{"formula": "Ga2AsSb", "sg": "Pmm2, no. 25", "case": "under biaxial strain of -1.2% in the (100) plane", "xc": "MACE-MPA-0 (machine-learned potential)", "atomic volume [Å³ per atom]": 26.2}
{"formula": "Pb2STe", "sg": "R-3m, no. 166", "xc": "LDA", "atomic volume [Å³ per atom]": 28.1}
{"formula": "K2ClBr", "sg": "C2/m, no. 12", "case": "shear strain of +6.75% between the [100] and [010] directions", "xc": "optB88-vdW", "reciprocal of the direction-averaged inverse hole effective mass [m_0]": 1.553, "energy difference ΔE with respect to the unstrained lattice [meV per atom]": 8.960, "shearing stress (τ) [GPa]": 1.295}
{"formula": "cubic Na3SbSe4", "sg": "I-43m", "case": "+2.4% biaxial strain in the (001) plane", "xc": "GGA-PBE", "atomic volume [Å³ per atom]": 27.7, "experiment": "unstrained Na3SbSe4 (I-43m): volume 26.38 Å³/atom (diffraction)"}